Simulation summary

Task: estimate the r²SCAN+U result for the copper tantalum oxide Cu2Ta4O11 (P2_1/m, No. 11).
Answer: shear modulus 58.8 GPa and elastic modulus 160 GPa

Task: estimate the DFT-r2SCAN result for LaPt3Se4 (Pm-3n).
Answer: shear modulus 30 GPa and elastic modulus 82 GPa

Task: estimate the r²SCAN+rVV10 result for Li2BaSnS4 (I-42m).
Answer: shear modulus 22 GPa and elastic modulus 56 GPa

Task: estimate the DFT-r2SCAN result for ScZrTe3 (Imm2).
Answer: shear modulus 33 GPa and elastic modulus 79 GPa

Q: What does DFT-r2SCAN give for ordered Hf0.2Ti0.8N (I4/mmm, No. 139)?
A: The shear modulus is 190 GPa and the elastic modulus is 465 GPa.
Measurements on Hf0.2Ti0.8N (alloy, Fm-3m) find a Young's modulus of 447 GPa (film, Berkovich nanoindentation).

Q: What does DFT-r2SCAN give for vanadium nitride (P6_3/mmc, No. 194)?
A: The shear modulus is 231 GPa and the elastic modulus is 567 GPa.
Experiment gives VN (Fm-3m) a shear modulus of 159 GPa (isotropic average). Experiment gives VN (cubic, Fm-3m) a Young's modulus of 380 GPa (298 K).

Task: estimate the r²SCAN+rVV10 result for Hg1 Li2 Si1 Te4 (I-42m, No. 121).
Answer: shear modulus 12 GPa and elastic modulus 32 GPa

Q: What does DFT-r2SCAN give for Cd2PI (I-42d)?
A: The shear modulus is 12 GPa and the elastic modulus is 31 GPa.

Task: estimate the DFT-r2SCAN result for ScVC2 (R-3m).
Answer: shear modulus 165 GPa and elastic modulus 401 GPa

Q: What does r²SCAN+U give for the potassium nickel oxide K2NiO3 (Cmcm, No. 63)?
A: The shear modulus is 23 GPa and the elastic modulus is 60 GPa.

Task: estimate the DFT-r2SCAN result for the copper zinc titanium sulfide Cu2ZnTiS4 (I-4, No. 82).
Answer: shear modulus 25 GPa and elastic modulus 67 GPa

Task: estimate the r²SCAN+rVV10 result for cobalt monoboride (F-43m, No. 216).
Answer: shear modulus 7 GPa and elastic modulus 19 GPa

Task: estimate the DFT-r2SCAN result for ordered CuIn0.5Ga0.5S2 (I-42m, No. 121).
Answer: shear modulus 32 GPa and elastic modulus 86 GPa

Q: What does r²SCAN+rVV10 give for the beryllium tin telluride Be7SnTe8 (P3m1, No. 156)?
A: The shear modulus is 37 GPa and the elastic modulus is 92 GPa.

Q: What does r²SCAN+rVV10 give for As2 O2 S1 (Pc, No. 7)?
A: The shear modulus is 9 GPa and the elastic modulus is 21 GPa.

Task: estimate the DFT-PBEsol result for NaPbPt6O8 (Pm-3).
Answer: shear modulus 62 GPa and elastic modulus 168 GPa

Task: estimate the r²SCAN+rVV10 result for SiAsH (R3m).
Answer: shear modulus 19 GPa and elastic modulus 46 GPa

Q: What does DFT-r2SCAN give for TlBi intermetallic (P2_1/m, No. 11)?
A: The shear modulus is 10 GPa and the elastic modulus is 26 GPa.

Q: What does r²SCAN+rVV10 give for the lead tin oxide PbSn3O8 (P2, No. 3)?
A: The shear modulus is 77 GPa and the elastic modulus is 204 GPa.

Task: estimate the DFT-r2SCAN result for IrPd2Ag intermetallic (R-3m, No. 166).
Answer: shear modulus 73 GPa and elastic modulus 194 GPa

Task: estimate the DFT-r2SCAN result for CaNiAl4As2 (R-3m).
Answer: shear modulus 56 GPa and elastic modulus 135 GPa

Task: estimate the DFT-r2SCAN result for sodium disilicate (P2_1/c, No. 14).
Answer: shear modulus 34 GPa and elastic modulus 80 GPa
In experiments on Na2Si2O5 (amorphous), the shear modulus is 22.9 GPa and the Young's modulus is 60.3 GPa.

Task: estimate the DFT-r2SCAN result for Re4Os2Ir (P21/m).
Answer: shear modulus 243 GPa and elastic modulus 609 GPa

Task: estimate the r²SCAN+rVV10 result for γ-cesium lead chloride.
Answer: shear modulus 8 GPa and elastic modulus 21 GPa
Measurements on CsPbCl3 (cubic perovskite, Pm-3m) find a shear modulus of 5.67 GPa (single crystal, 323 K, isotropic Hill average from single-crystal elastic constants, ultrasonic pulse).